formula; symmetry; case; method; volume per atom [Å³/atom]; measured
thortveitite-type magnesium pyroarsenate; -; +1% uniaxial deformation along [010]; PET-OMat-S (machine-learned potential); 12.4; unstrained Mg2As2O7 (C2/m): volume 11.77 Å³/atom (diffraction)
tetragonal Sr₄Hf₃O₁₀; I4/mmm; -; PET-OMat-S+D3(BJ) (machine-learned potential); 14.5; -
trigonal nickel perrhenate; P-3; parallel spin configuration; rev-vdW-DF2; 15.5; -
cubic zirconium monosulfide; F-43m; -; DFT (LDA); 22.5; ZrS (P4/nmm): volume 19.88 Å³/atom (diffraction)
Pt2GeSn; Fdd2; -; DFT-HSE06; 18.4; -
trigonal RhC₆N₆H₃; P-31m; -; PET-OMat-S (machine-learned potential); 14.0; -
orthorhombic carbon disulfide; Pbcn; at a pressure of 0.5 GPa; CHGNet 0.3.0+D3(BJ) (machine-learned potential); 25.8; -
tetragonal Ba₄PTe₂Br; I4/mmm; -; WC; 39.4; -
CH6N3O4Re; P-1; at 4 GPa; rVV10; 8.9; CH6N3O4Re (P-1) at ambient pressure: volume 10.30 Å³/atom (100 K, diffraction)
trigonal Sn₃Ge₂Si₇; P3m1; (11-20) in-plane biaxial strain of +1%; DFT-PBEsol; 24.2; -
tetragonal ordered Mg₀.₅Cd₀.₅Te; P-4m2; -; MS0; 34.4; -
tetragonal ScPtNS; P4/mmm; -; PET-OMat-S (machine-learned potential); 14.5; -